First-principles data

LAK run on Pt2Mo-type Ni2Mo (remark: doubtful: it includes the strain energy of another functional's geometry) finished: formation energy per atom = 0.08 eV per atom
LDA run on HfSc2MgO6 (R3, no. 146) (remark: doubtful: it includes the strain energy of another functional's geometry) finished: formation energy per atom = -3.75 eV per atom
PBEsol+D3(BJ) run on rock-salt NaBr, at 3 GPa finished: volume = 22.4 Å3/atom; vs expt.: NaBr (Fm-3m) at ambient pressure: volume 26.65 Å³/atom (305 K, diffraction)
HSE06 run on GaTiB (P-6m2, no. 187), -0.5% isotropic strain within the (0001) plane (remark: without LO-TO splitting) finished: ω_max(Γ) = 660 cm^-1
GAM run on Ga6P2AsSb3 (P3m1, no. 156), +3.6% axial strain in the [0001] direction finished: lowest zone-center optical phonon frequency (negative if imaginary) = 29.96 cm^-1
r2SCAN+rVV10 run on ReBaN3 (Cmcm, no. 63), fixed BaMnN3 cell finished: DOS within ~0.2 eV of EF = 0.271 states/eV per atom
HSE06 run on Zn2Hg3MgS2Se4 (P1, no. 1) finished: calculated electronic band gap = 1.19 eV
PET-OMat-S+D3(BJ) (machine-learned potential) run on PbCdAs2 (I-42d, no. 122) finished: polycrystalline shear modulus in the Voigt-Reuss-Hill approximation = 13.11 GPa, modulus of elasticity (Hill average) = 35.95 GPa, second-order elastic constant C11 = 54.38 GPa, second-order elastic constant C12 = 42.43 GPa, second-order elastic constant C13 = 41.90 GPa, second-order elastic constant C33 = 58.04 GPa